## 15R-ZnS (space group R3m), +3.6% uniaxial strain along [11-20]
r2SCAN results
average volume per atom: 20 Å3/atom
experiment: unstrained ZnS (15-layer polytype, R3m): volume = 19.85 Å³/atom (diffraction)

## orthorhombic LaNi4Ge (space group No. 65)
r2SCAN results
E_form: -0.4 eV/atom

## BeCd3TeS3 (space group R3m)
PET-MAD-S 1.6 (machine-learned potential) results
Voigt–Reuss–Hill shear modulus: 21.73 GPa
Young's modulus (Voigt–Reuss–Hill average): 58.02 GPa
elastic tensor component C11: 87.57 GPa
elastic tensor component C12: 39.50 GPa
elastic tensor component C13: 42.15 GPa
elastic tensor component C33: 106.9 GPa

## tetragonal Sc6Co3IrSn2 (space group No. 107)
SevenNet-0 (machine-learned potential) results
average volume per atom: 18 Å3/atom